First-principles data

Task: estimate the the RPA on the volume (on PBEsol's orbitals) result for trirutile lithium hexafluorotitanate.
Answer: RPA atomic volume 10.63 Å³ per atom
Experiment gives it a volume of 10.64 Å³/atom (diffraction).

Q: What does AFQMC on the volume (against r2SCAN) give for orthorhombic magnesium germanium nitride (Pna21)?
A: The ΔV/V (AFQMC − DFT) is 0.7 %.

Q: What does DFT (r2SCAN) give for BaFeBr4 (P-421c)?
A: The formation enthalpy is -1.6 eV/atom.

Q: What does DFT (r2SCAN) give for monoclinic Cs2ZnSiTe4 (C2)?
A: The formation enthalpy is -0.8 eV/atom.

Task: estimate the r2SCAN+rVV10 result for trigonal GeAsH (P3m1).
Answer: magnetic moment per atom 0.0 μ_B/atom

Task: estimate the DFT (r2SCAN) result for CsPuCl6 (Pmmn) (remark: the magnetic order is undecided).
Answer: magnetic moment per atom 0.0 μ_B/atom

Q: What does DFT (LDA) give for monoclinic NaCrTiO4 (P2/m)?
A: The calculated minimum direct energy gap is 1.22 eV.

Q: What does DFT (r2SCAN) give for hcp rhenium (P63/mmc)?
A: The K_0 is 388 GPa.
Experimentally, it has a bulk modulus of 372 GPa (hcp, earlier compression experiment).

Q: What does DFT (r2SCAN) give for Fe4HgSb12 (Im-3)?
A: The magnetic moment per atom is 0.0 μ_B/atom.

Task: estimate the DFT (r2SCAN) result for Co2Ni3Be (P4/mmm).
Answer: ρ 8.39 g/cc, formation energy with respect to competing phases 28 meV atom⁻¹, cohesive energy 4.67 eV/atom and N(E_F) 0.56 per eV per atom

Task: estimate the PBEsol+DMFT at 600 K result for monoclinic vanadium sesquioxide (double counting: following, kelvin: 600).
Answer: magnetic-ion share of the DOS at whichever edge of that gap has the smaller share 0.0 %

Task: estimate the r2SCAN+U result for BiMnO3 (C2/c).
Answer: formation enthalpy -1.7 eV/atom

Q: What does DFT (r2SCAN) give for triclinic Pb3W2Tc2O13 (P1)?
A: The formation enthalpy is -1.9 eV/atom.

Task: estimate the optB86b-vdW result for α-SnO (P4/nmm).
Answer: atomic volume 18 Å³ per atom
Experimentally, SnO (P4/nmm) has a volume of 18.13 Å³/atom (296 K, diffraction).

Task: estimate the DFT (PBE) result for cubic Ba3Rh4Ge4 (I-43m).
Answer: calculated E_gap 0.0 eV

Q: What does DFT (r2SCAN) give for monoclinic Ru9B7P (Pm)?
A: The ρ is 9.21 g/cc, the formation energy with respect to competing phases is 87 meV atom⁻¹, the cohesive energy is 6.37 eV/atom and the N(E_F) is 0.29 per eV per atom.

Task: estimate the r2SCAN+U+V (U and V by linear response) result for monoclinic CuMn2F6 (C2/m) (element: Cu).
Answer: largest magnetic moment on any atom calculated with r2SCAN+U+V 4.23 μB

Q: What does DFT (r2SCAN) give for Li3Ru6Zn2P6 (I4mm)?
A: The atomic volume is 15 Å³ per atom.

Q: What does r2SCAN+rVV10 give for orthorhombic Na2Pd4Pt3S8 (Immm)?
A: The atomic volume is 18 Å³ per atom.

Q: What does hybrid DFT (HSE06) give for orthorhombic Tl4HgSe3 (Ibam)?
A: The calculated minimum direct energy gap is 0.79 eV.

Task: estimate the r2SCAN+U+rVV10 result for monoclinic MnGaF5 (C2/c).
Answer: magnetic moment per atom 0.0 μ_B/atom

Q: What does r2SCAN+rVV10 give for trigonal TlAl2SbO6 (P-3)?
A: The magnetic moment per atom is 0.0 μ_B/atom.

Q: What does r2SCAN+U+rVV10 give for monoclinic ZrMoBr2Cl6 (P2)?
A: The ρ is 3.35 g/cc.

Q: What does DFT (r2SCAN) give for orthorhombic LuThPd2 (Amm2)?
A: The formation enthalpy is -0.9 eV/atom.

Task: estimate the DFT (r2SCAN) result for tetragonal Mn3Fe5Co8 (P4/mmm).
Answer: formation enthalpy -0.2 eV/atom

Q: What does r2SCAN+rVV10 give for hexagonal CsLuTe2 (P63/mmc)?
A: The atomic volume is 37 Å³ per atom.

Q: What does DFT (PBE) give for Tb6Ni7Ga5 (Cm) (remark: 4f levels left out)?
A: The calculated E_gap is 0.0 eV.

Q: What does r2SCAN+U give for monoclinic Ni7Cr2O10 (C2/m)?
A: The atomic volume is 10 Å³ per atom.

Task: estimate the r2SCANh result for cubic LiCaN (F-43m).
Answer: atomic volume 14 Å³ per atom

Task: estimate the r2SCAN+rVV10 result for KPbNbTcO6 (Ima2) (remark: the magnetic order is undecided).
Answer: largest site-resolved magnetic moment 1.30 μB, magnetic polarization J 0.00 T, abs(P(E_F)) 0.0 % and FM stabilisation energy against the most favourable competing order 0.0 meV per magnetic atom

Task: estimate the DFT (r2SCAN) result for SrMn2P2F (I4/mmm).
Answer: magnetic moment per atom 0.0 μ_B/atom

Task: estimate the r2SCAN+U+rVV10 result for orthorhombic W2HI2Br3 (Ama2).
Answer: formation enthalpy -0.2 eV/atom